[PBE+D3(BJ)] bulk Janus 3R-MoSSe: average volume per atom = 18 Å3/atom
[PET-OMat-S (machine-learned potential)] calcite-type NiCO3: average volume per atom = 9 Å3/atom; vs experiment: volume = 8.98 Å³/atom (diffraction)
[PBE+D3(BJ)] Hf2ZrS5Te [P3m1], +2.4% biaxial strain in the (0001) plane: average volume per atom = 23 Å3/atom
[PBEsol] In2AsP [P3m1]: average volume per atom = 27 Å3/atom
[PBEsol] InGaAlP3 [Cm]: average volume per atom = 22 Å3/atom
[r²SCAN+D3(BJ)-ATM] Cs4BiTaCl12 [R-3m], (0001) in-plane biaxial strain of -0.5%: average volume per atom = 32 Å3/atom
[PBE] SrBaHf2O6 [P4/mmm], +1.6% biaxial strain in the (110) plane: average volume per atom = 15 Å3/atom
[PET-OMAD-S (machine-learned potential)] Y2Sc5N7 [R-3m], (0001) in-plane biaxial strain of -2.25%: average volume per atom = 12 Å3/atom
[PET-OMAD-S (machine-learned potential)] Ti3Ta3Al2C4 [P3m1]: average volume per atom = 13 Å3/atom
[r2SCAN] rock-salt KBr [Fm-3m]: average volume per atom = 36 Å3/atom; vs experiment: volume = 35.69 Å³/atom (diffraction)
[PET-MAD-S 1.6 (machine-learned potential)] AlGa2N3 [Cm]: average volume per atom = 11 Å3/atom
[PBE] Ti3NiSi4 [Pm], -1% biaxial strain in the (001) plane: average volume per atom = 14 Å3/atom
[PBEsol] In3AlP3As [P3m1]: average volume per atom = 25 Å3/atom
[PET-MAD-S 1.6 (machine-learned potential)] baddeleyite-type TiO2 [P21/c], +2% biaxial strain in the (100) plane (remark: doubtful): average volume per atom = 10 Å3/atom; vs experiment: unstrained TiO2 (P21/c): volume = 8.68 Å³/atom (diffraction)
[rev-vdW-DF2] WTiSe2Te2 [P-6m2]: average volume per atom = 23 Å3/atom
[PBE] TbCrSi3 [Cmmm]: average volume per atom = 17 Å3/atom